Computed values

crystal & space group & case & theory & remark & result & expt. \\
\hline
Re$_{3}$B & Cmcm & - & rev-vdW-DF2 & - & cell parameter a 2.896 Å; cell length b 9.379 Å; unit cell dimension c 7.311 Å & a = 2.89, b = 9.313, c = 7.258 Å (diffraction, on the paper's own axes) \\
scheelite SrWO4 & I41/a & on the r2SCAN structure & evGW0 & - & calculated VBM–CBM gap 7.44 eV & - \\
CsGeB$_{3}$O$_{7}$ & Pna2$_{1}$ & - & DFT (r2SCAN) & - & ΔH$_{f}$ -2.40 eV per atom & - \\
Li2ZnSnSe4 & Pc & on the r2SCAN structure & CAM-B3LYP & - & calculated VBM–CBM gap 5.11 eV & band gap 2.0 eV (monoclinic) \\
rocksalt LaS & Fm-3m & - & AM05 & - & long-wavelength transverse optical (TO) phonon frequency 264 cm^-1 & - \\
A15 V$_{3}$Ge & Pm-3n & - & RPBE & - & cell parameter a 4.799 Å & a = 4.759 Å (β-W type) \\
MnGeP$_{2}$ & I-42d & - & hybrid DFT (HSE06) & - & calculated lowest direct bandgap 2.38 eV & - \\
hexagonal LaBr3 & P63/m & - & rVV10 & - & ΔH$_{f}$ -2.04 eV per atom & formation enthalpy -904.3 kJ/mol (298.15 K, quoted from Cordfunke and Konings' critical assessment) \\
Ti$_{3}$AlC$_{2}$ & P6$_{3}$/mmc & - & revPBE & - & longitudinal wave velocity v$_{l}$ 8.75 km s⁻¹; transverse sound velocity 5.47 km s⁻¹; Debye characteristic temperature 762 K & longitudinal speed of sound 8.88 km/s (polycrystal, ultrasonic pulse-echo), transverse speed of sound 5.44 km/s (polycrystal, ultrasonic pulse-echo), Debye temperature 765 K (312 MAX phase, calorimetric) \\
CsLu$_{7}$Se$_{11}$ & Cmce & - & hybrid DFT (HSE06) & - & ΔH$_{f}$ -2.03 eV per atom & - \\
rutile MnF$_{2}$ & - & on the r2SCAN+U structure & hybrid DFT (HSE06) & on the structure from r²SCAN+U & electronic part of the relative permittivity (ε$_{el}$) 2.28 & electronic permittivity 2.25 (rutile, single crystal, along c, infrared reflectivity) \\
YFe$_{3}$ & R-3m & - & DFT (r2SCAN) & - & net magnetization 1.63 μB per atom & saturation moment per atom 1.25 μB \\